| crystal | symmetry | case | functional | remark | result | measured |
|---|---|---|---|---|---|---|
| WTiSe3Te | P3m1, #156 | - | vdW-DF3-opt2 | - | density of states within about 0.4 eV of the Fermi energy 0.425 states/eV per atom | - |
| Zr8Pt2CuNi | I4/mmm, #139 | - | r²SCAN+rVV10 | - | density of states within about 0.4 eV of the Fermi energy 0.698 states/eV per atom; ΔE_mix vs. P4/mmm Zr4PtCu and P4/mmm Zr4PtNi 6.112 meV per atom | - |
| ordered Sr2.5Ca0.5Ag2Zn | C2/m, #12 | - | SOGGA | - | density of states within about 0.4 eV of the Fermi energy 0.750 states/eV per atom | - |
| NbSi5C6 | P3m1 | - | GFN1-xTB (tight binding) | - | density of states within about 0.4 eV of the Fermi energy 0.317 states/eV per atom | - |
| MoCuAl | P4/nmm | - | HSE06 hybrid DFT | - | density of states within about 0.4 eV of the Fermi energy 0.268 states/eV per atom | - |
| W2OF8 | C2/m, #12 | +1.2% (001) biaxial strain | rVV10 | - | density of states within about 0.4 eV of the Fermi energy 0.491 states/eV per atom; E_strain 0.312 meV per atom; direction-averaged in-plane stress σ_ip (positive for tension) 0.269 GPa | - |
| WMnO4 | Cmmm, #65 | - | AM05 | - | density of states within about 0.4 eV of the Fermi energy 0.415 states/eV per atom; largest atomic spin magnetic moment 3.685 μ_B | WMnO4 (P2/c): ordered moment 4.6 μB (for Mn, at a low temperature, by neutron powder diffraction, on a polycrystal) |
| GeTe2 | I4/mcm | - | AM05 | doubtful | density of states within about 0.4 eV of the Fermi energy 0.321 states/eV per atom | - |
| BaCoIrCu | Cm, #8 | - | DFT (PBEsol) | - | density of states within about 0.4 eV of the Fermi energy 0.700 states/eV per atom; spin polarization ratio near the Fermi energy -25.70 %; maximum zone-centre vibrational frequency of the computational cell 283.9 cm-1; largest atomic spin magnetic moment 1.150 μ_B; ΔE_mix vs. R3m BaIr2Cu and R3m BaCo2Cu -39.71 meV per atom | - |
| HfNb2Mo3N6 | P312, #149 | - | DFT (PBEsol) | - | density of states within about 0.4 eV of the Fermi energy 0.369 states/eV per atom; VRH shear modulus G 201.4 GPa; VRH Young's modulus 504.6 GPa; c11 518.1 GPa; c12 242.4 GPa; c13 197.8 GPa | - |
| ZrVCoSi2 | I-4m2, #119 | - | AM05 | - | density of states within about 0.4 eV of the Fermi energy 0.896 states/eV per atom; spin polarization ratio near the Fermi energy 13.43 %; largest atomic spin magnetic moment 1.037 μ_B | - |
| Zr6Ti4AgAu | I4/mmm | - | HSE06 hybrid DFT | - | density of states within about 0.4 eV of the Fermi energy 0.830 states/eV per atom | - |
| Ba2Ga3Si | P6/mmm | - | HISS | - | density of states within about 0.4 eV of the Fermi energy 0.342 states/eV per atom | - |
| TaWSe3S | Pm, #6 | - | BEEF-vdW | - | density of states within about 0.4 eV of the Fermi energy 0.534 states/eV per atom | - |
| TiZn | Pmma, #51 | lattice fixed to that of TiAl | DFT-LDA | - | density of states within about 0.4 eV of the Fermi energy 1.025 states/eV per atom | - |
| Zr3AlC2 | P63/mmc | on the lattice of Ti3AlC2 | TM | - | density of states within about 0.4 eV of the Fermi energy 0.423 states/eV per atom | - |